We ran LDA on Ag3Sn (space group No. 187) and found that its volume is 17.9 Å³/atom. Measurements on Ag3Sn (Pmmn) find a volume of 18.49 Å³/atom (diffraction).

When B3 aluminium phosphide (-3% biaxial strain in (110), no Poisson relaxation) is calculated with GFN1-xTB (tight binding), the energy relative to the unstrained cell is 22.03 meV/atom and the mean in-plane stress, positive in tension is -5.865 GPa.

When stannite Ag2ZnSiS4 is calculated with PBE, the formation energy is -0.47 eV/atom.

We ran PW91 on Ba2SrO3 (space group No. 164) and found that its formation energy is -2.59 eV/atom.

When BaHfO2S (space group P4/mmm) is calculated with RPBE, the volume is 18.8 Å³/atom.

When magnesium aluminum oxide (space group No. 74) ((010)-plane biaxial strain: +2.4%) is calculated with PET-OMat-S (machine-learned potential), the lowest optical phonon at the zone centre (negative if imaginary) is 211.8 cm⁻¹.

When zinc metastannate (space group No. 161) ((0001)-plane biaxial strain: +1%) is calculated with PBE, the calculated smallest direct gap is 0.996 eV. When unstrained ZnSnO3 (R3c) is measured, the band gap is 3.4 eV.

We ran MACE-MPA-0 (machine-learned potential) on GeZr2SnO8 (space group No. 38) and found that its lowest optical phonon at the zone centre (negative if imaginary) is 51.68 cm⁻¹.

We ran LDA on iron diantimonide (space group No. 140) (remark: not the ground state) and found that its magnetic moment is 0.57 μB/atom.

When delta-niobium mononitride is calculated with PBEsol, the bulk modulus is 335 GPa. When it is measured, the bulk modulus is 348 GPa.

When HfVCSi (space group No. 160) is calculated with PBEsol, the volume is 13.4 Å³/atom.

We ran PBE on titanium orthosilicate (space group No. 44) (under 7.5 GPa) and found that its volume is 16.6 Å³/atom.

When Hf2ZrSe5Te (space group No. 8) ((100)-plane biaxial strain: +3%) is calculated with optB88-vdW, the calculated smallest direct gap is 0.475 eV.

When wurtzite gallium(III) nitride is calculated with PBE+D3, the calculated band gap is 1.71 eV. Measurements on it find a band gap of 3.44 eV (2H, direct).

When an isolated sheet of ordered PbS0.5Se0.5 (+0.5% equibiaxial in-plane strain) is calculated with PET-MAD-S 1.6 (machine-learned potential), the energy relative to the unstrained cell is 0.479 meV/atom and the mean in-plane stress, positive in tension is 0.327 N/m.

We ran PBEsol on TiSi4C5 (space group No. 160) ((0001)-plane biaxial strain: +2%) and found that its strain normal to the (0001) plane is -0.674 %.

We ran revPBE+D3(BJ) on zinc(II) selenide (space group No. 129) ((001)-plane biaxial strain: +1.5%) and found that its energy relative to the unstrained cell is 1.678 meV/atom and its mean in-plane stress, positive in tension is 0.866 GPa.

When tetragonal hafnium dioxide is calculated with GW (G₀W₀@PBE), the calculated band gap is 6.35 eV. When HfO2 (monoclinic, P21/c) is measured, the band gap is 5.8 eV.

We ran GLLB-SC on In2GaP3 (space group No. 8) ((001)-plane biaxial strain: -1%) and found that its hole mass (harmonic mean over directions) is 0.227 m_e.

When MnFeCo (space group No. 107) is calculated with PBE (remark: doubtful), the formation energy is 0.06 eV/atom.

We ran r2SCAN on Zn5Se4Te (space group I-4m2) (+4.5% shear strain between [110] and [001]) and found that its hole mass (harmonic mean over directions) is 0.305 m_e, its energy relative to the unstrained cell is 5.900 meV/atom and its shear stress is 1.786 GPa.

When NbPt3 (space group Pm-3m) is calculated with r2SCAN, the elastic constant C44 is 83.03 GPa, the Poisson's ratio (Hill average) is 0.368, the longitudinal speed of sound in a polycrystal is 4.554 km/s, the transverse speed of sound in a polycrystal is 2.079 km/s and the elastic Debye temperature is 278.7 K.

We ran MACE-MPA-0 (machine-learned potential) on Cu3PO4F3 (space group No. 146) and found that its elastic constant C44 is 6.45 GPa, its Poisson's ratio (Hill average) is 0.356, its longitudinal speed of sound in a polycrystal is 3.657 km/s, its transverse speed of sound in a polycrystal is 1.728 km/s and its elastic Debye temperature is 232.5 K.

We ran PET-OMAD-S (machine-learned potential) on R8 silicon (space group No. 148) (uniaxial strain ε = +0.5% along [0001]) and found that its lowest optical phonon at the zone centre (negative if imaginary) is 114.7 cm⁻¹.

When Ga2AlN3 (space group No. 156) (under 9 GPa) is calculated with PBEsol, the change in volume is -4.164 %.

When an isolated sheet of gallium antimonide is calculated with LDA, the lowest optical phonon at the zone centre (negative if imaginary) is 51.38 cm⁻¹.

We ran LDA on Mn3Co2O5 (space group R-3m) (remark: doubtful: it includes the strain energy of another functional's geometry) and found that its formation energy is -1.08 eV/atom.

When Sn3SSeTe (space group No. 156) (constrained to the Pb3SSeTe lattice) is calculated with PBEsol (remark: doubtful), the elastic constant C11 is 66.49 GPa, the elastic constant C12 is 18.11 GPa, the elastic constant C13 is 15.48 GPa, the elastic constant C33 is 27.66 GPa and the elastic constant C44 is -52.04 GPa.

We ran PBEsol on niobium phosphide (space group No. 187) ((10-10)-plane biaxial strain: -2.25%) and found that its volume is 15.2 Å³/atom.

We ran r2SCAN on CdMnSb2 (space group P4/nmm) and found that its magnetic moment is 0.00 μB/atom.

We ran PET-OMat-S (machine-learned potential) on TaVW2 (space group No. 10) and found that its bulk modulus is 234 GPa.

When cubic caesium germanium bromide is calculated with r2SCAN, the electron effective mass is 0.13 m_e.